Simulation summary

HSE12s predicts that wurtzite InN (P63mc) has a calculated bandgap energy of 0.81 eV. Experimentally, it has a band gap of 0.7 eV (wurtzite, 298 K, approximate).

DFT (r2SCAN) gives Ca₂BN₂Br (R3̄m, rhombohedral) (keeping the Ca₂BN₂Cl lattice) a calculated minimum direct energy gap of 3.971 eV.

rev-vdW-DF2 predicts that InB₃Sb₂As₂ (Cm, monoclinic) has a density of electronic states g(E) within roughly 0.2 eV on either side of the Fermi level of 0.170 states/eV per atom.

DFT (r2SCAN) predicts that La3GaO (P4/mmm) has a ρλ along the c-axis of 21.45 10⁻¹⁶ Ω m².

DFT-PBEsol predicts that Ta4ON (I-4m2) (on the lattice of Ta4CN) has a density of electronic states g(E) within roughly 0.2 eV on either side of the Fermi level of 0.437 states/eV per atom, a Drude ħω_p (rms average over x, y and z) of 4.534 eV, a free-carrier plasma energy in the ab plane of 4.699 eV, a Drude plasma energy ħω_p along the c axis of 4.183 eV, a direction-averaged ρλ of 12.57 10⁻¹⁶ Ω m² and an in-plane ρ0 × λ (⊥ c) of 12.37 10⁻¹⁶ Ω m².

HISS predicts that MnPbAl2 (I4/mmm) has an average volume per atom of 20.1 A^3/atom.

LDA (VWN) gives Cu₂CaCl₄ (P4̄2m, tetragonal) a calculated minimum direct energy gap of 1.546 eV.

DFT (r2SCAN) gives Sc₂Ge₂S₇ (C2/m, monoclinic) a formation energy per atom of -1.05 eV/atom.

WC predicts that RbKBaSrI6 (R3) has a directionally averaged hole effective mass (harmonic mean) of 1.034 m_e.

rVV10 predicts that ZrWS2Te2 (P3m1) (on the lattice of TiWS2Te2) has a lowest optical phonon frequency at Γ (imaginary shown as negative) of 23.99 cm-1.

SCAN predicts that Zn₆S₅O (Pm, monoclinic) (remark: doubtful: it includes the strain energy of another functional's geometry) has a formation energy per atom of -1.01 eV/atom.

hybrid DFT (HSE06) predicts that NiSi2 (Fm-3m) (+1% uniaxial strain along [110]) has a calculated bandgap energy of 0.00 eV.

DFT (r2SCAN) gives Ba₃FeBi₂O₉ (P3̄m1, trigonal) ([112̄0]–[11̄00] shear strain: +6.75%) a magnetic moment of 0.30 μB/atom.

LDA+SOC gives SrRuRhP2 (I-4m2) a calculated bandgap energy of 0.00 eV.

DFT-PBEsol gives CsRbSrTe₂O₈ (R3m, rhombohedral) (remark: without LO-TO splitting) a maximum zone-center phonon frequency (no LO-TO splitting) of 821 cm-1.

AM05 gives La2AsTe (P4/mmm) (on the lattice of La2AsSe) a density of electronic states g(E) within roughly 0.2 eV on either side of the Fermi level of 0.394 states/eV per atom and an avg. Fermi velocity vF of 6.655 10⁵ m/s.

r²SCAN+SOC gives alpha-oxygen (O) a magnetic moment of 1.00 μB/atom.

DFT (r2SCAN) gives HfTi₂Fe₂OsAl₆ (Cm, monoclinic) a highest phonon frequency at q = 0 for the cell used in the calculation of 433.0 cm-1 and a ΔE_mix vs. Imm2 HfTi₂Os₃Al₆ and Imm2 HfTi₂Fe₃Al₆ of -3.903 meV/atom.

hybrid DFT (HSE06) gives Ba₄Bi₃SbO₁₀ (P1, triclinic) a B0 of 42 GPa.

PET-OMat-S (machine-learned potential) predicts that LaPdCuZn (R3m, rhombohedral) (-2.4% (112̄0) biaxial strain) has a strain-induced change in total energy of 8.555 meV/atom and a direction-averaged in-plane stress σip (positive for tension) of -2.917 GPa.

hybrid DFT (HSE06) predicts that VCo₂Zn (P4/mmm, tetragonal) ([110]–[001] shear strain: +1.5%) has a lowest optical phonon frequency at Γ (imaginary shown as negative) of 172.9 cm-1.

DFT-PBEsol predicts that HfZr₂TiN₄ (Pmmm, orthorhombic) has a cell parameter a of 3.164 Å, a unit-cell parameter b of 4.469 Å, a c lattice constant of 6.314 Å, a density ρ of 8.645 g/cm³ and a ⟨dNN⟩ of 2.217 Å.

WC+SOC gives LiBeZrAu (F4̄3m, cubic) (remark: doubtful) a directionally averaged hole effective mass (harmonic mean) of 0.439 m_e.

DFT (LDA) gives Nb5Cu (P4/mmm) an average volume per atom of 16.2 A^3/atom.

rigid-ion Morse (force field) gives SrSnO3 (Cmcm) (+1.6% uniaxial strain along [100]) an average volume per atom of 13.5 A^3/atom. In experiments on unstrained SrSnO3 (Pnma), the volume is 13.13 Å³/atom (diffraction).

DFT (r2SCAN) predicts that SnGeSi4 (P3m1) (+1.6% uniaxial strain along [0001]) has a lowest optical phonon frequency at Γ (imaginary shown as negative) of 42.75 cm-1.

DFT (r2SCAN) predicts that CuAsO4 (I-4) has an electron band mass of 3.12 m_e.

hybrid DFT (HSE06) predicts that Ta₂CrIr (P4/mmm, tetragonal) (-3.6% (001) biaxial strain, out-of-plane dimension fixed) has a density of electronic states g(E) within roughly 0.2 eV on either side of the Fermi level of 0.356 states/eV per atom and an avg. Fermi velocity vF of 4.886 10⁵ m/s.

SevenNet-0 (machine-learned potential) gives hcp Au (P63/mmc) (-0.5% uniaxial strain along [11-20]) an average volume per atom of 18.2 A^3/atom. In experiments on unstrained Au (P63/mmc), the volume is 17.77 Å³/atom (diffraction).

SevenNet-0 (machine-learned potential) gives Cs₃Br₂I (P3̄m1, trigonal) a G_Hill of 2.65 GPa, an aggregate Young's modulus Y (VRH) of 7.37 GPa, a second-order elastic constant C11 of 14.94 GPa, a second-order elastic constant C12 of 7.66 GPa, a second-order elastic constant C13 of 10.83 GPa and a second-order elastic constant C33 of 12.27 GPa.

DD-r²SCANH predicts that ZnN₆ (P2₁/c, monoclinic) (+1.5% strain along the [010] axis, no transverse cell relaxation) has a calculated bandgap energy of 6.64 eV.

DFT (r2SCAN) gives yttrium hypocarbide electride (R3̄m, rhombohedral) (-1.6% (0001) biaxial strain) a strain along the (0001) plane normal of 0.609 %.